{"formula": "VS2IBr", "sg": "P-1", "xc": "r²SCAN+D3(BJ)", "D_calc [g/cm^3]": 4.306, "mean nearest-neighbour (NN) spacing [Å]": 2.375, "cell length a [Å]": 6.417, "b-axis lattice constant [Å]": 6.632, "c-axis length [Å]": 7.520, "avg. NN distance at the V site (9 neighbors) [Å]": 2.590}
{"formula": "hafnium titanate", "sg": "No. 113", "xc": "PBEsol", "ΔH_f [eV/atom]": -3.29, "expt.": "HfTiO4 (orthorhombic alpha-PbO2 type, disordered, Pbcn): formation enthalpy -2034 kJ/mol (powder, 298 K, oxide-melt solution calorimetry with tabulated oxide enthalpies)"}
{"formula": "ReFe4", "sg": "No. 139", "xc": "PBEsol", "remark": "without LO-TO splitting", "ω_max(Γ) [cm^-1]": 312}
{"formula": "alpha-quartz SiO2", "sg": "P3221", "case": "at 3 GPa", "xc": "PBEsol", "elastic tensor component C33 [GPa]": 121.9, "elastic tensor component C44 [GPa]": 54.90, "ν (Hill average)": 0.172, "longitudinal acoustic velocity (polycrystalline average) [km/s]": 5.955, "v_t (polycrystal) [km/s]": 3.748, "elastic Debye temperature θ_D [K]": 537.6, "expt.": "SiO2 (P3121) at ambient pressure: transverse speed of sound 4.09 km/s (295 K, Voigt-Reuss-Hill average of measured elastic constants); SiO2 (quartz, P3121) at ambient pressure: C44 57.94 GPa (single crystal, constant electric field), longitudinal speed of sound 5900 m/s; SiO2 (trigonal, P3121) at ambient pressure: Poisson's ratio 0.082 (polycrystal, 293 K); SiO2 (α-quartz, P3121) at ambient pressure: C33 107.1 GPa (single crystal, 298 K, constant electric field), Debye temperature 570 K (298 K, from elastic constants)"}
{"formula": "YIn6GaN8", "sg": "No. 156", "xc": "r2SCAN", "ΔH_f [eV/atom]": -0.32}
{"formula": "Cu2La2Sb2N", "sg": "No. 139", "xc": "r2SCAN", "average volume per atom [Å^3/atom]": 22.8}
{"formula": "Pb6CdSTe6", "sg": "No. 160", "xc": "HSE06", "remark": "without LO-TO splitting", "ω_max(Γ) [cm^-1]": 191}
{"formula": "W3VSi2C6", "sg": "No. 156", "case": "at 10 GPa", "xc": "WC", "average volume per atom [Å^3/atom]": 11.2}